crystal, space group, system, method, remark, result, lab value
Li2MgSnSe4 (lithium magnesium tin selenide), "I-4, No. 82", -, r2SCAN, -, formation energy -1.10 eV per atom, -
Al2SiTe, "I-42d, No. 122", -, LDA, -, hole mass (harmonic mean over directions) 0.242 m_e; shear modulus (Hill average) 30.52 GPa; Young's modulus (Hill average) 78.15 GPa; elastic constant C11 86.50 GPa; elastic constant C12 45.56 GPa, -
CaPdRhGe2 (calcium palladium rhodium germanide), "I-4m2, No. 119", -, PET-OMat-S (machine-learned potential), -, volume 18.7 Å³ per atom, -
Mg2Pb4S3Se3, Cm, -, HSE06, -, calculated band gap 1.00 eV, -
SnPbSeTe, "Pmn21, No. 31", -, LDA, -, calculated smallest direct gap 0.510 eV, -
BaSrCa2O2Te2, "P3m1, No. 156", -, r2SCAN, -, hole mass (harmonic mean over directions) 0.859 m_e, -
Y-Ru-Ir compound YRuIr, "Imma, No. 74", -, r2SCAN, -, longest distance from Ir to its first shell of neighbours 2.702 Å, -
lanthanum tungsten nitride (LaWN3), "Pmc21, No. 26", -, LDA, -, calculated band gap 0.00 eV, LaWN3 (R3c): band gap 1.2 eV (powder)
Ag-Cu compound AgCu7, "P4/mmm, No. 123", -, PBEsol, -, volume 12.0 Å³ per atom, -
Ca5NbO6, C2/m, -, PBEsol, -, shear modulus (Hill average) 84.40 GPa; Young's modulus (Hill average) 209.2 GPa; Poisson's ratio (Hill average) 0.239; longitudinal speed of sound in a polycrystal 7.629 km/s; transverse speed of sound in a polycrystal 4.466 km/s; elastic Debye temperature 631.4 K, -
HgZn2SeTe2, Imm2, -0.5% uniaxial strain along [010], HSE06, -, longest distance from Hg to its first shell of neighbours 2.801 Å; mean transverse strain 0.147 %, -
YRh2NiB (yttrium rhodium nickel boride), "P4/mmm, No. 123", +1% uniaxial deformation along [100], PET-MAD-S 1.6 (machine-learned potential), without LO-TO splitting, highest zone-center phonon frequency 533 cm⁻¹, -
MnPd2Pb, Fm-3m, -1.2% biaxial strain in the (001) plane, HSE06, -, "density of states within about 0.2 eV of the Fermi level 0.336 states/eV per atom; spin polarisation near the Fermi level -3.28 %; largest spin moment on one atom 4.557 μB; energy relative to the unstrained cell 1.422 meV/atom; mean in-plane stress, positive in tension -1.120 GPa", -
Co-Au compound Co7Au, "Fm-3m, No. 225", -, r2SCAN, without LO-TO splitting, highest zone-center phonon frequency 294 cm⁻¹, -
TiIrCoGe (titanium iridium cobalt germanide), "I-4m2, No. 119", -, r2SCAN+rVV10, -, volume 13.2 Å³ per atom, -
sodium metaniobate (NaNbO3), "P4mm, No. 99", -, HSE06, -, onset of strong absorption (10 per μm) 4.188 eV; reflectance at 589 nm 12.33 %; refractive index at 589 nm 2.083; extinction coefficient at 589 nm 0.000; refractive index at 193 nm 2.625; extinction coefficient at 193 nm 1.307, -
ScInN2 (scandium indium nitride), "R-3m, No. 166", -, MVS, -, mean electron effective mass 0.69 electron masses, -
Mg-Ni-Ag compound Mg2NiAg, "P4/mmm, No. 123", -, rSCAN, -, formation energy -0.15 eV per atom, -
Sn3Ge4C, "P3m1, No. 156", "+2% [0001] uniaxial strain, lateral dimensions fixed", HSE03, doubtful, density of states within about 0.2 eV of the Fermi level 0.118 states/eV per atom, -
β-indium(II) selenide, -, +2% uniaxial deformation along [1-100], HSE06+D3, -, lattice constant a 4.082 Å; lattice constant c 17.13 Å; density 5.273 g/cm³; mean distance to the nearest neighbour 2.643 Å; shortest distance from In to its first shell of neighbours 2.643 Å; longest distance from In to its first shell of neighbours 2.791 Å, "unstrained InSe (P63/mmc): a = 4, c = 16.62 Å (powder, X-ray diffraction); unstrained InSe (hexagonal, P63/mmc): density 5.55 g/cm³"
Zr-Rh-Ga compound Zr4RhGa, "I422, No. 97", -, LDA, -, density of states within about 0.2 eV of the Fermi level 0.927 states/eV per atom, -
ZnHg3Te4 (zinc mercury telluride), "R3m, No. 160", -, B3LYP, -, calculated smallest direct gap 0.450 eV, -
Mn2RuC6P6, P-31m, -, PBEsol, not the ground state, formation energy 1.15 eV per atom, -
Pt-In compound PtIn2, "I4/mcm, No. 140", -, PBEsol, -, calculated band gap 0.00 eV, -
Mg2LiAlSe4 (magnesium lithium aluminum selenide), "Cm, No. 8", -, PBEsol, -, static dielectric constant 7.9, -
Li2SrI4 (lithium strontium iodide), "C2/m, No. 12", at the lattice parameters of Li2CaI4, PET-OMat-S (machine-learned potential), without LO-TO splitting, highest zone-center phonon frequency 319 cm⁻¹, -
cubic CsCdCl3, Pm-3m, +4.5% biaxial strain in the (001) plane, SevenNet-0+D3(BJ) (machine-learned potential), without LO-TO splitting, highest zone-center phonon frequency 245 cm⁻¹, -
CaAlNO, Pmc21, -, PBEsol, -, volume 13.2 Å³ per atom, -
Ba2Zn3, R-3m, on the lattice of Ba2Au3, LDA, -, density of states within about 0.2 eV of the Fermi level 1.007 states/eV per atom, -
Na2SrSbF, "P4/mmm, No. 123", at the lattice parameters of Na2SrBiF, HSE06, -, mean distance to the nearest neighbour 2.665 Å; mean distance from the Sb site to its 12 nearest neighbours 3.509 Å, -
barium gallate (BaGa2O4), "I41/a, No. 88", -, PBEsol, doubtful, hole mass (harmonic mean over directions) 3.543 m_e, -
LaZrPd2Sb2 (lanthanum zirconium palladium antimonide), "P-3m1, No. 164", -, PBEsol, -, volume 21.8 Å³ per atom, -